| Compound | Symmetry | Case | measured | Method | Result |
|---|---|---|---|---|---|
| ruthenium monoaluminide (RuAl) | Pm$\bar{3}$m, #221 | on the lattice of NiAl | - | r2SCAN | electronic DOS in a window of about ±0.2 eV centered on the Fermi energy 0.624 states/eV per atom; average Fermi velocity 6.802 10⁵ m/s |
| AuGa$_{2}$ | Fm$\bar{3}$m, #225 | - | - | r2SCAN | electronic DOS in a window of about ±0.2 eV centered on the Fermi energy 0.292 states/eV per atom; average Fermi velocity 11.58 10⁵ m/s |
| Pt | Fm-3m | at 5 GPa | Pt (fcc, Fm-3m) at ambient pressure: plasma energy = 5.15 eV (optical) | r2SCAN | electronic DOS in a window of about ±0.2 eV centered on the Fermi energy 1.693 states/eV per atom; average Fermi velocity 4.499 10⁵ m/s; ħω_p (directional average) 9.019 eV; directionally averaged resistivity–mean free path product 3.553 10⁻¹⁶ Ω m² |
| Nb | Im-3m | at 5 GPa | - | RPBE | electronic DOS in a window of about ±0.2 eV centered on the Fermi energy 1.426 states/eV per atom; average Fermi velocity 5.917 10⁵ m/s |
| B1 tantalum(IV) carbide | - | at 5 GPa | TaC (Fm-3m) at ambient pressure: plasma energy = 7.9 eV (fit to optical phase data) | PBEsol | electronic DOS in a window of about ±0.2 eV centered on the Fermi energy 0.307 states/eV per atom; average Fermi velocity 9.744 10⁵ m/s; ħω_p (directional average) 8.369 eV; directionally averaged resistivity–mean free path product 6.898 10⁻¹⁶ Ω m² |
| BaMg$_{4}$ | I4/mmm, #139 | - | - | RPBE | electronic DOS in a window of about ±0.2 eV centered on the Fermi energy 0.842 states/eV per atom; elastic tensor component C$_{11}$ 21.62 GPa; elastic tensor component C$_{12}$ 21.87 GPa; elastic tensor component C$_{13}$ 20.91 GPa; elastic tensor component C$_{33}$ 33.05 GPa; elastic tensor component C$_{44}$ 13.88 GPa |
| B1 titanium(IV) carbide | - | at 3 GPa | - | AM05 | electronic DOS in a window of about ±0.2 eV centered on the Fermi energy 0.150 states/eV per atom; average Fermi velocity 5.579 10⁵ m/s; ħω_p (directional average) 3.568 eV; directionally averaged resistivity–mean free path product 23.94 10⁻¹⁶ Ω m² |
| rock-salt ScSb | Fm-3m | - | - | LDA | electronic DOS in a window of about ±0.2 eV centered on the Fermi energy 0.184 states/eV per atom; average Fermi velocity 6.959 10⁵ m/s |